Computed values

trigonal NiPt₃ in P-3m1, no. 164
functional: r²SCAN
remark: the magnetic order is undecided
magnetic moment per atom: 0.4 μ_B/atom

Hf4ZnC3Br in P21/m
functional: r²SCAN
magnetic moment per atom: 0.0 μ_B/atom

orthorhombic Bi₁₂MnO₂₀ in I222, no. 23
functional: r²SCAN
cell volume per atom: 16 Å³/atom
experiment: Bi12MnO20 (I23): volume 16.22 Å³/atom (293 K, diffraction)

Zr2SnO6 in P42/mnm
functional: HSE06
calculated bandgap: 4.3 eV

orthorhombic HfGeSi in Cmcm, no. 63
functional: r²SCAN
formation energy from the elements: -0.5 eV atom⁻¹

hexagonal HoScB₄ in P6/mmm, no. 191, (20-23) surface
functional: r²SCAN
work function: 3.4 eV

orthorhombic TiV₂C₂ in Immm, no. 71
functional: r²SCAN
formation energy from the elements: -0.7 eV atom⁻¹

trigonal PdPt₃Pb₄ in P-3m1, no. 164, (11-20) surface
functional: r²SCAN
work function: 4.3 eV